DFT results

BaAg2SnS2Se2 (#5) was studied in TM, where its average volume per atom equals 25.9 Å³ per atom. Y2PdAg (#123) was studied in PBEsol, where its average volume per atom equals 21.9 Å³ per atom. Ru3RhSn8 (#89) (+1% biaxial strain in the (100) plane) was studied in MACE-MPA-0 (machine-learned potential), where its average volume per atom equals 20.1 Å³ per atom. Measurements on HgF2 (Fm-3m) find a volume of 14.17 Å³/atom (diffraction). Within PBEsol+D3(BJ), HgF2 (Pnma) is found to have an average volume per atom of 12.7 Å³ per atom. Within HSE06, SnSiO4 (#82) (at 7.5 GPa) is found to have an average volume per atom of 13.2 Å³ per atom. InGa3Al2P4As2 (#8) was studied in PBEsol, where its average volume per atom equals 21.9 Å³ per atom. Within SOGGA11, YHfCu4Al2 (#187) is found to have an average volume per atom of 17.3 Å³ per atom. Within SevenNet-0 (machine-learned potential), Ca2SnSe4 (Pbam) is found to have an average volume per atom of 27.0 Å³ per atom. Within HSE06, RuCuZn2 (#123) is found to have an average volume per atom of 13.1 Å³ per atom. Within GFN1-xTB (tight binding), Cu2HgBrCl2I (#1) (+0.8% biaxial strain in the (001) plane) is found to have an average volume per atom of 28.5 Å³ per atom. Within r2SCAN, LiZrRhGe (#216) is found to have an average volume per atom of 15.1 Å³ per atom. Within GFN1-xTB (tight binding), Ga2AlP3 (#119) (+0.75% biaxial strain in the (001) plane) is found to have an average volume per atom of 22.3 Å³ per atom.